First-principles data

- ilmenite CdSnO₃, -1.5% biaxial strain in (0001), no Poisson relaxation: DFT (PBEsol) (remark: doubtful) harmonic average of the effective mass of holes over crystal directions 2.346 mₑ
- α-SnSe, biaxially strained by +2.4% in the (100) plane: rev-vdW-DF2 cell length a 11.58 Å, b-axis lattice constant 4.309 Å, lattice constant c 4.546 Å, crystal density 5.788 g/cc, mean NN distance 2.774 Å, minimum first-shell distance around Sn 2.774 Å; vs measured: SnSe (orthorhombic GeSe-type, Pnma): a = 11.507, b = 4.155, c = 4.447 Å (Pnma setting, powder diffraction, on the paper's own axes); unstrained SnSe (Pnma): density = 6.179 g/cm³